Simulation summary

Q: What does PBEsol+D3(BJ) give for orthorhombic CdZn4S2Se3 (space group Imm2, No. 44)?
A: The calculated minimum vertical band gap is 1.443 eV.

Q: What does hybrid DFT (HSE06) give for GeBiSbTe4 (space group Cm)?
A: The calculated minimum vertical band gap is 0.549 eV.
Experiment gives GeBiSbTe4 (trigonal, R-3m) a band gap of 0.2 eV.

Q: What does DFT (LDA) give for W4Se5S3 (space group Cm)?
A: The calculated minimum vertical band gap is 1.414 eV.

Task: estimate the evGW0@PBEsol result for monoclinic Ge2H12B2N2 (space group P2_1/c, No. 14) (at 3 GPa).
Answer: calculated minimum vertical band gap 5.670 eV

Q: What does vdW-DF-cx give for CsPdO6Br (space group P312) (+2.25% biaxial strain in the (11-20) plane, other dimensions held)?
A: The calculated minimum vertical band gap is 1.035 eV.

Q: What does revPBE0 give for monoclinic PbSnO3 (space group C2/m, No. 12) (-1.5% biaxial strain in the (001) plane)?
A: The calculated minimum vertical band gap is 3.763 eV.
As measured, unstrained PbSnO3 (Fd-3m) has a band gap of 2.8 eV (powder, UV-vis diffuse reflectance).

Q: What does hybrid DFT (HSE06) give for rhombohedral LaAlO3 (space group R-3c)?
A: The calculated minimum vertical band gap is 5.547 eV.
Experimentally, it has a band gap of 5.6 eV (single crystal, optical measurement).

Q: What does SOGGA11-X give for cubic Cs2RbIrO6 (space group Fm-3m, No. 225)?
A: The calculated minimum vertical band gap is 3.239 eV.